Computed values

According to DFT-LDA, beta-Cu2HgI4 (-1.2% uniaxial strain parallel to [110]) (remark: doubtful: the gap is so narrow that the bands may be inverted) has a directionally averaged hole effective mass (harmonic mean) of 0.292 mₑ.

At the PBE+D3(BJ) level, ScNbSe4 (space group P-6m2) (+2.4% biaxial (0001) strain at constant perpendicular cell length) shows a N(E) within ~0.2 eV of E_F of 1.135 states/eV per atom and a half-trace of the in-plane stress tensor (compression negative) of 3.003 GPa.

According to GGA-PBEsol, MnFeB2 (space group P21/m) (+0.5% (001) biaxial strain) has a mean atomic volume of 8.0 Å³/atom.

At the PET-OMAD-S (machine-learned potential) level, Sc4Mn7Al (space group P-3m1) (-2% uniaxial strain parallel to [11-20]) shows a strain-induced change in total energy of 2.323 meV atom⁻¹ and a uniaxial tensile stress (negative in compression) of -2.742 GPa.

In experiments on CuGaSe2 (I-42d), the formation enthalpy is -0.8203 eV/atom. At the MACE-MPA-0 (machine-learned potential) level, CuGaSe2 (space group P4/mmm) shows a formation energy per atom of -0.23 eV atom⁻¹.

According to PET-MAD-S 1.6 (machine-learned potential), D022 VAl3 (space group I4/mmm) (+3.6% biaxial strain in the (001) plane, other dimensions held) has a lowest optical phonon frequency at Γ (imaginary shown as negative) of 239.3 1/cm.

At the PBE+D3(BJ) level, WSe3 (space group P-421m) (+1.6% (001) biaxial strain) shows a mean atomic volume of 34.4 Å³/atom.

At the LAK level, IrAl (space group Pnma) (cell parameters taken from IrSi) shows a N(E) within ~0.2 eV of E_F of 0.418 states/eV per atom.

According to GLLB-SC, GaPSe4 (space group I-4) has a m_e* of 0.80 mₑ.

At the GGA-PBE level, CoPdSi2 (space group P4mm) shows a calculated density of 7.133 g/cm³, an average nearest-neighbor distance of 2.355 angstrom, a length of lattice vector a of 3.194 angstrom, a unit cell dimension c of 5.056 angstrom and a mean bond length between the Pd site and its 6 nearest neighbours of 2.494 angstrom.

At the GGA-PBE level, CaCdLi10 (space group P6/mmm) shows a formation energy per atom of 0.04 eV atom⁻¹.

According to GGA-PBE, Pb2Mo3C3Sn2 (space group P3m1) has a N(E) within ~0.2 eV of E_F of 0.488 states/eV per atom.

At the GGA-PBE level, LiPd2FeO4 (space group C2/m) (+2% (010) biaxial strain) shows a total magnetic moment per atom of 0.29 μB per atom.

At the GGA-PBEsol level, LaLuAl2O6 (space group R32) (-1.2% (0001) biaxial strain) (remark: doubtful) shows a strain-induced change in total energy of 4.856 meV atom⁻¹.

According to MACE-MPA-0 (machine-learned potential), CuCNSe (space group R3m) (remark: without LO-TO splitting) has a maximum zone-center phonon frequency (no LO-TO splitting) of 2205 1/cm.

When V (Im-3m) is measured, the band gap is 0 eV (a metal, no gap). According to RPBE, body-centered cubic V has a calculated E_g of 0.00 eV.

In the lab, Fe (bcc, Im-3m) shows a shear modulus of 81.6 GPa and a Young's modulus of 200 GPa (298 K). According to PET-OMat-S (machine-learned potential), Fe (space group Fm-3m) has a G_H of 99.68 GPa, a Young's modulus E in the Hill approximation of 228.4 GPa, a single-crystal elastic constant C11 of 167.2 GPa, a single-crystal elastic constant C12 of 77.52 GPa and a single-crystal elastic constant C44 of 168.8 GPa.

According to GGA-PBE, La2YAl3O9 (space group P-3m1) has a single-crystal elastic constant C13 of 94.26 GPa, a single-crystal elastic constant C33 of 391.1 GPa, a single-crystal elastic constant C44 of 93.60 GPa, a ν_VRH of 0.247, a v_L (polycrystal) of 7.614 km s⁻¹ and a v_t (polycrystal) of 4.412 km s⁻¹.

At the HSE06 hybrid DFT level, ScMg2Se3F (space group P-6m2) (-3% (0001) biaxial strain) shows a calculated E_g of 2.34 eV.

Experiment gives Mn2AlB2 (Cmmm) a volume of 9.35 Å³/atom (diffraction). At the GGA-PBE level, Mn2AlB2 MAB phase (space group Cmmm) shows a mean atomic volume of 9.1 Å³/atom.

According to GGA-PBEsol, Co6ZrSnGe5 (space group P-6m2) has a formation energy per atom of -0.37 eV atom⁻¹.

At the PET-OMAD-S (machine-learned potential) level, LaYGa2O6 (space group R32) (at 15 GPa) shows a mean atomic volume of 10.6 Å³/atom.

At the GGA-PBE level, Pb2SeTe (space group R-3m) (+0.5% biaxial strain in the (0001) plane) shows a length of lattice vector a of 4.533 angstrom, a unit cell dimension c of 21.99 angstrom, a calculated density of 7.908 g/cm³, an average nearest-neighbor distance of 3.162 angstrom, a shortest Se–neighbor distance in the first coordination shell of 3.129 angstrom and a longest Se bond length in the first coordination shell of 3.129 angstrom.

At the PET-OMat-S (machine-learned potential) level, ThCr2Si2-type PrCo2Si2 shows a mean atomic volume of 15.7 Å³/atom.

According to DFT-LDA, SnMoS4 (space group P-6m2) (-2% (0001) biaxial strain) has a strain-induced change in total energy of 12.71 meV atom⁻¹ and a half-trace of the in-plane stress tensor (compression negative) of -5.487 GPa.

At the DFT-LDA level, a 2D form of TlBr (remark: without LO-TO splitting) shows a maximum zone-center phonon frequency (no LO-TO splitting) of 124 1/cm.

At the RPBE level, In4Al2P5As (space group Pm) shows a directionally averaged hole effective mass (harmonic mean) of 0.380 mₑ.

According to r2SCAN meta-GGA, LiAuCl2 (space group R-3m) has a mean atomic volume of 19.4 Å³/atom.

According to GGA-PBEsol, MnFePd3Pt3 (space group P2/m) (on the lattice of MnFePd3Ni3) has a N(E) within ~0.2 eV of E_F of 0.770 states/eV per atom, a spin polarisation near the Fermi level of -5.48 % and a largest local magnetic moment (spin contribution) of 3.497 μ_B.

At the PBE+D3(BJ) level, WMo3Se8 (space group Imm2) (+0.8% (010) biaxial strain) shows a longest W bond length in the first coordination shell of 2.539 angstrom and an ε_zz (z normal to the (010) plane) of -0.314 %.

At the DFT-LDA level, CoSbO4 (space group I-4m2) (+1.6% (100) biaxial strain) (remark: doubtful) shows a largest local magnetic moment (spin contribution) of 0.639 μ_B.

When SnSe (Pnma) is measured, the transverse speed of sound is 1250 m/s (ultrasonic pulse echo) and the Debye temperature is 189 K (polycrystal, calorimetric, T^3 term of the low-temperature heat capacity). When SnSe (α, Pnma) is measured, the Poisson's ratio is 0.22 and the longitudinal speed of sound is 2717 m/s. According to PET-OMat-S (machine-learned potential), SnSe (space group P42/mmc) has a single-crystal elastic constant C44 of 4.28 GPa, a ν_VRH of 0.395, a v_L (polycrystal) of 2.791 km s⁻¹, a v_t (polycrystal) of 1.163 km s⁻¹ and an elastic-constant Debye temperature T_D of 124.4 K.